{"formula": "triclinic Pb₅GeO₈", "sg": "#2", "case": "(001) in-plane biaxial strain of -2%", "xc": "vdW-DF-cx", "remark": "doubtful", "effective mass of electrons [m0]": 1.22}
{"formula": "hexagonal MnS₂", "sg": "#186", "case": "biaxially strained by -3.6% in the (0001) plane, cell otherwise fixed", "xc": "r2SCAN+rVV10", "net magnetic moment μ [μB/atom]": 0.99}
{"formula": "monoclinic ordered Sn₀.₂₅Si₀.₇₅Te₂", "sg": "#5", "xc": "MACE-MPA-0 (machine-learned potential)", "average volume per atom [A^3/atom]": 36.1}
{"formula": "orthorhombic AgInTe₂", "sg": "#33", "experimental value": "AgInTe2 (I-42d): volume = 33.02 Å³/atom (diffraction)", "xc": "SevenNet-l3i5 (machine-learned potential)", "average volume per atom [A^3/atom]": 35.1}